First-principles data

According to PBEsol, Sc4AgGa2In (space group R-3m) (at 12 GPa) has a volume of 17.4 Å³ per atom.
According to HSE06, PbPdZr (space group F$\bar{4}$3m) (on the lattice of TiPdPb) has a Poisson's ratio (Hill average) of 0.330, a longitudinal speed of sound in a polycrystal of 4.912 km/s, a transverse speed of sound in a polycrystal of 2.473 km/s and an elastic Debye temperature of 302.8 K.
According to PET-MAD-S 1.6 (machine-learned potential), CaGa$_2$Te$_4$ (space group P$\bar{4}$2m) has an elastic constant C44 of 0.30 GPa and a Poisson's ratio (Hill average) of 0.430.
According to HSE06, As$_4$Ga$_2$MgSi (space group Ama2) has an energy relative to the I-42m order of 42.47 meV/atom.
At the PBEsol level, MgVO3 (space group Cmcm) (-1% biaxial strain in the (010) plane) shows a reflectance at 589 nm of 9.432 %, a refractive index at 589 nm of 1.843, an extinction coefficient at 589 nm of 0.239, a refractive index at 193 nm of 2.038 and an extinction coefficient at 193 nm of 1.101.
According to PBEsol, rock-salt CdTe (space group Fm-3m) has a density of states within about 0.2 eV of the Fermi level of 0.462 states/eV per atom and a mean Fermi velocity of 6.010 10⁵ m/s.
According to MN12-SX, Ca$_4$NaO$_{12}$Ta$_3$ (space group Im$\bar{3}$m) has a calculated band gap of 4.94 eV.
At the PET-MAD-S 1.6 (machine-learned potential) level, CuP$_2$Si (space group I$\bar{4}$2d) shows a shear modulus (Hill average) of 26.11 GPa, a Young's modulus (Hill average) of 71.63 GPa, an elastic constant C11 of 112.9 GPa, an elastic constant C12 of 92.46 GPa, an elastic constant C13 of 75.75 GPa and an elastic constant C33 of 123.1 GPa.
At the r²SCAN level, Al$_3$Mo$_2$ (space group I4/mmm) (at 3 GPa) shows a reflectance at 589 nm of 54.69 %, a refractive index at 589 nm of 3.510, an extinction coefficient at 589 nm of 3.262, a refractive index at 193 nm of 2.202 and an extinction coefficient at 193 nm of 2.841.
At the r²SCAN level, O$_3$PbTi (space group R$\bar{3}$c) shows a volume of 12.2 Å³ per atom. Experimentally, O3PbTi (P4mm) has a volume of 12.63 Å³/atom (diffraction).
At the r²SCAN level, LaRuMnSi2 (space group I-4m2) shows a magnetic moment of 0.54 μB per atom.
According to SCAN, NbSi$_4$Ti (space group F222) has a density of states within about 0.2 eV of the Fermi level of 0.246 states/eV per atom.
According to PBEsol, PtO2 (space group Pa-3) (-2.4% biaxial strain in the (111) plane) has a calculated band gap of 0.00 eV. As measured, PtO2 (P-3m1) has a band gap of 1.8 eV (nanostructure, quoted from Jin et al.).
According to LDA, AuCu$_4$U (space group F$\bar{4}$3m) has a magnetic moment of 0.20 μB per atom.
At the HSE06 level, Ti3Si5Ge (space group C2) shows a volume of 14.2 Å³ per atom.
At the PBEsol level, V3Cr5 (space group Cmmm) shows a calculated band gap of 0.00 eV.
At the PBEsol level, Cd2Y4Au4ZnAgIn6 (space group Imm2) shows a volume of 21.6 Å³ per atom.
At the r²SCAN level, CsKTeF6 (space group P312) (+1.2% shear strain between [0001] and [11-20]) shows a median energy of the optical transitions of 9.263 eV, an energy relative to the unstrained cell of 0.057 meV/atom and a shear stress of 0.074 GPa.
According to r²SCAN, CsAgS3 (space group C2/c) (+2% biaxial strain in the (001) plane) has an electron effective mass of 0.57 electron masses.
According to r²SCAN, Sc4PTe4 (space group I4/m) has a formation energy of -1.40 eV per atom.
According to EAM (force field), Ag$_7$Co (space group I4/mmm) has a volume of 16.4 Å³ per atom.
According to r²SCAN, AlO$_6$Sr$_2$Ta (space group P4/mmm) (P4/mmm order with 67% unlike pairs) has an onset of strong absorption (10 per μm) of 4.127 eV, a reflectance at 589 nm of 13.14 %, a refractive index at 589 nm of 2.137, an extinction coefficient at 589 nm of 0.000, a refractive index at 193 nm of 1.751 and an extinction coefficient at 193 nm of 0.826.
According to PBEsol, NiAs-type ScTe (+1.5% shear strain between [1-100] and [11-20]) (remark: doubtful) has a mean Fermi velocity of 3.145 10⁵ m/s.
At the PBEsol level, AgCoCu$_4$Sn$_2$ (space group Pmm2) (-1% biaxial strain in the (010) plane) shows a volume of 14.2 Å³ per atom.